Computed values

DFT (PBEsol) gives tetragonal intermetallic Mg2Sc2Ta (I4/mmm) a volume of 21 Å³/atom.

DFT (PBEsol) predicts that δ-SnAu (uniaxial strain ε = +0.75% along [0001]) has a volume of 23 Å³/atom. Measurements on unstrained SnAu (P63/mmc) find a volume of 22.35 Å³/atom (diffraction).

DFT (r2SCAN) predicts that orthorhombic Al3As2Sb (Immm) has a volume of 20 Å³/atom.

vdW-DF-cx gives BaLa2Ir (R-3m) (-1% biaxial strain in the (0001) plane) a volume of 36 Å³/atom.

DFT (r2SCAN) predicts that monoclinic Ag5CuAs2S8 (C2) (under 0.5 GPa) has a volume of 22 Å³/atom.

r2SCAN+SOC gives Lu4ZrAg5 (P4/mmm) a volume of 22 Å³/atom.

DFT (r2SCAN) predicts that orthorhombic molybdenum tungsten nickel silicide (MoW3NiSi7) (Pmm2) has a volume of 15 Å³/atom.

DFT (PBEsol) predicts that tetragonal Ca4Zn2N2BiSb (I4/mmm) has a volume of 20 Å³/atom.